AcTlSi (Imma) by r²SCAN → magnetic moment 0.00 μ_B/atom
BP co-doped with 10^18 cm⁻³ Be and 10^16 cm⁻³ O and grown at 1100 °C with an anion share of 1 by VASP (PBEsol) (remark: an upper limit) → log10 dopant solubility [cm^-3] 10.00
Na3OBr (Pm-3m) by r²SCAN → hole self-trapping energy 0.62 eV, hole polaron level above the VBM 1.52 eV
Be2Ga5AlI12 (P2_1) by r2SCAN+rVV10 → crystal density 4.43 g/cm3, signed distance to the hull of all other phases (positive above) 48 meV atom⁻¹, atomisation energy per atom 2.69 eV/atom
BaAgSb (P6_3/mmc) by r2SCAN+rVV10 → ΔE_f -0.93 eV/atom
M'-LuTaO4 (P2/c), (010) surface by r²SCAN → χ (semilocal DFT) 3.44 eV, semilocal IP 8.07 eV
strontium lanthanum gallate (I4mm) by r2SCAN with spin-orbit coupling, ΔSCF scaled to measurement → A-band excitation energy of Bi(III) 3.96 eV
B(CF3)Cl2 (temp. 100°C) by B3LYP-D3(BJ) energies with OrbMol vibrations in transition-state theory → log10 selectivity towards oxide -6.65
wurtzite AlAs (P63mc) by r2SCAN+rVV10 → crystal density 3.72 g/cm3, signed distance to the hull of all other phases (positive above) 6 meV atom⁻¹, atomisation energy per atom 4.00 eV/atom [expt.: AlAs (F-43m): cohesive energy = 3.78 eV per atom; AlAs (zincblende, F-43m): density = 3.76 g/cm³ (calculated from lattice parameter)]
Mg5SiAs2 (R-3m), ion: Mg, by: vacancy by the learned potential PET-MAD (on structures that it relaxed and DFT didn't) → Mg vacancy migration barrier along the lowest-energy path (machine-learning potential) 0.16 eV, E_m(V_Mg) for 3D percolation (MLIP) 1.07 eV
TlAlSe2 (C2/m) by HSE06+D3 → magnetic moment 0.00 μ_B/atom
rubidium germanium chloride (P2_1/m) by r2SCAN+rVV10 → volume per atom 29.6 Å³/atom [expt.: volume = 30.86 Å³/atom (diffraction)]
Tl PKA in InSb (ε = −2.5%) by our DFT code (PBE, frozen lattice) → displacement threshold T_d 7.02 eV, e-beam energy at the onset of atomic displacement 453 keV, vacancy–interstitial pair formation energy 4.38 eV, recombination barrier 2.65 eV
Dy3Y2Pd2Pb (I-42m) by r²SCAN → volume per atom 25.9 Å³/atom
BaPbO2 (Pbcm) by HSE06 → calculated E_g^dir 3.28 eV
GaSb, doped with 10^20.6 cm⁻³ Zn, grown at 700 °C with anion share 1 and 10^−1 bar of hydrogen, annealed at 400 °C by HSE (33% exact exchange) defect energies in mass action → base-10 logarithm of the hole concentration per cm³ 20.42, base-10 logarithm of the compensating charge per cubic centimeter 20.14, log10 dopant solubility [cm^-3] 20.75, dopant supersaturation -0.0577 eV
Ba2BiNiO6 (Fm-3m) by r2SCAN+U → magnetic moment 0.10 μ_B/atom
Pt5SbP(001) (P4/mmm) by RPBE → energy of hydrogen adsorption with the revised Perdew–Burke–Ernzerhof (RPBE) functional -0.49 eV
Cs2LiScBr6 (P6_3mc) by HSE06 → calculated E_g^dir 4.43 eV
TlCuSiTe4 (I-4) by r2SCAN+rVV10 → ΔE_f -0.11 eV/atom
Na3TaBr2F6(01-2) (P-1) by r2SCAN+rVV10 (remark: perhaps lowered by a distortion) → specific surface energy 0.24 J/m²
Hg in 4 nm of Ga22In14N36 by HSE06 multiphonon and radiative capture coefficients in Shockley-Read-Hall statistics → log10 of the SRH recombination lifetime -4.44 s
rock-salt indium(III) nitride(100) (Fm-3m) by r2SCAN+rVV10 → specific surface energy 1.24 J/m²
BaPTe3 (P21/c) by PBEsol, on the structure from r2SCAN+rVV10 → optical dielectric constant ε_∞ (PBEsol) 9.93